{"compound": "Ca₂MnVO₆", "space_group": "P2₁/c", "method": "hybrid DFT (HSE06)", "theoretical minimum direct band gap [eV]": 2.02}
{"compound": "MgZn₃O₄", "space_group": "Pmn2₁", "observed": "MgZn3O4 (alloy, P63mc): band gap = 3.83 eV (film, optical absorption)", "method": "hybrid DFT (HSE06)", "theoretical minimum direct band gap [eV]": 3.21}
{"compound": "Na₃LiMo₆Se₈", "space_group": "R3̄", "method": "hybrid DFT (HSE06)", "theoretical minimum direct band gap [eV]": 1.96, "theoretical Eg (with SOC) [eV]": 1.89}
{"compound": "BaCaHfO₄", "space_group": "Pnma", "method": "hybrid DFT (HSE06)", "theoretical minimum direct band gap [eV]": 5.46, "theoretical Eg (with SOC) [eV]": 5.37, "density [g/cm³]": 6.34, "formation energy ΔEcp relative to the most competing phases [meV per atom]": 137}